Computed values

| crystal | space group | case | functional | remark | result | experiment |
|---|---|---|---|---|---|---|
| BeZn3Te3S | Cm, #8 | - | PBEsol+D3 | - | hole eff. mass (directional harmonic avg.) 0.253 m_0 | - |
| fcc Ir | Fm-3m | -0.8% uniaxial strain along [110] | DFT (LDA) | - | mean atomic volume 14 Å³/atom | unstrained Ir (Fm-3m): volume 14.15 Å³/atom (diffraction) |
| In7As2Sb5 | R3m, #160 | - | DFT (LDA) | doubtful: it includes the strain energy of another functional's geometry | E_form -0.1 eV atom⁻¹ | - |
| Ge4S2SeTe | C2/m, #12 | - | PET-OMat-S (machine-learned potential) | - | Voigt–Reuss–Hill shear modulus 31.37 GPa; Hill Young's modulus E_H 79.89 GPa; Poisson's ratio from the Hill-averaged bulk and shear moduli 0.274; aggregate compressional wave velocity V_P 4.408 km/s; polycrystalline transverse sound velocity 2.461 km/s; Θ_D (elastic) 289.0 K | - |
| CdAsS2Br | C2/m, #12 | - | DFT-r2SCAN | - | crystal density 4.541 g/cm^3; mean nearest-neighbour (NN) spacing 2.474 Å; lattice parameter a 13.07 Å; b lattice parameter 3.767 Å; cell parameter along the c axis 9.850 Å; interaxial angle β in the conventional cell 91.64 deg | - |
| RuNi2Ga3 | P4/mmm, #123 | - | DFT-HSE06 | - | computed E_gap 0.0 eV | - |
| BaCaCu2P2 | P-3m1, #164 | - | r2SCAN-L | - | mean density of states in a window of roughly ±0.2 eV centred on E_F 0.142 states/eV per atom | - |
| L21 Co2MnSb | - | at 1.5 GPa | CHGNet 0.3.0 (machine-learned potential) | - | lowest ω_opt(Γ) (< 0 if imaginary) 86.89 1/cm | - |
| Al2BAs3 | P3m1, #156 | +2% biaxial strain in the (0001) plane | DFT-PBEsol | - | mean atomic volume 20 Å³/atom | - |
| Bi4SOSe2Cl4 | Cm, #8 | +4.5% uniaxial strain along [001] | r2SCAN+D3(BJ) | - | lowest ω_opt(Γ) (< 0 if imaginary) -30.22 1/cm | - |
| In4GeSb2Se | I-42m, #121 | on the lattice of In4GeSb2Te | DFT-r2SCAN | - | mean nearest-neighbour (NN) spacing 2.741 Å; mean Se-site bond distance (CN = 4) 2.849 Å | - |
| KRb3Cl4F4 | Amm2, #38 | +1.8% shear strain between [001] and [100] | DFT-PBEsol | - | lowest ω_opt(Γ) (< 0 if imaginary) 48.23 1/cm | - |
| KCuO | I4/mmm, #139 | -1.5% biaxial strain in the (001) plane | DFT-HSE06 | - | computed direct band gap 2.912 eV; ΔE vs. the undeformed cell 2.229 meV atom⁻¹; average in-plane normal stress (+ tensile, − compressive) -1.229 GPa | - |
| Ca2S5O | C2 | - | DFT (LDA) | - | mean atomic volume 20 Å³/atom | - |
| SrLa2AlN | P4/mmm, #123 | - | optB86b-vdW | - | mean atomic volume 27 Å³/atom | - |
| V6CuNi | Pm-3, #200 | - | PET-OMat-S (machine-learned potential) | - | Voigt–Reuss–Hill shear modulus 80.38 GPa; Hill Young's modulus E_H 208.8 GPa; elastic constant C11 331.9 GPa; elastic constant C12 93.89 GPa; elastic constant C44 61.50 GPa; Poisson's ratio from the Hill-averaged bulk and shear moduli 0.299 | - |
| NaLiTeO4 | I-4 | - | DFT-HSE06 | without LO-TO splitting | highest-frequency Γ mode without LO–TO splitting 817 1/cm | - |
| Ti6HfNb2In3 | Cmmm | -1.2% biaxial strain in the (001) plane | DFT-r2SCAN | - | lowest ω_opt(Γ) (< 0 if imaginary) 38.71 1/cm | - |
| LiTiPdAl | F-43m, #216 | - | DFT-HSE06 | - | computed E_gap 1.1 eV | - |
| BaSrCa2As2O | I4mm, #107 | - | DFT-HSE06 | - | computed E_gap 1.4 eV | - |
| Zr2NbC3 | I4/mmm, #139 | - | MS0 | - | mean atomic volume 12 Å³/atom | - |
| La4Sc | R-3m, #166 | at 0.5 GPa | DFT-PBEsol | - | mean density of states in a window of roughly ±0.2 eV centred on E_F 1.671 states/eV per atom | - |
| TiRhCu2 | P4/mmm, #123 | - | HISS | - | lowest ω_opt(Γ) (< 0 if imaginary) 160.0 1/cm | - |
| monocalcium aluminate | P21/m, #11 | -1.6% biaxial strain in the (001) plane | rigid-ion Morse (force field) | - | ΔE vs. the undeformed cell 6.429 meV atom⁻¹; average in-plane normal stress (+ tensile, − compressive) -6.378 GPa | - |